Computed values

Task: estimate the PBE+D3(BJ) result for BiPSeTe2 (R3m) (remark: without LO-TO splitting).
Answer: maximum zone-center phonon frequency (no LO-TO splitting) 263 cm-1

Task: estimate the r2SCAN+rVV10 result for WSSe (R3m) (remark: doubtful: it includes the strain energy of another functional's geometry).
Answer: enthalpy of formation -0.78 eV atom⁻¹

When Sr2MgWO6 (I4/m) is measured, the highest zone-centre phonon is 857 cm⁻¹ (powder, Raman).
Q: What does DFT (PBE) give for Sr2MgWO6 (I4/m) (remark: without LO-TO splitting)?
A: The maximum zone-center phonon frequency (no LO-TO splitting) is 811 cm-1.

Task: estimate the DFT (PBEsol) result for Al3V3N8 (P-6) (uniaxial strain ∥ [1-100]: +0.8%) (remark: doubtful).
Answer: DOS within ~0.4 eV of E_F 0.166 states/eV per atom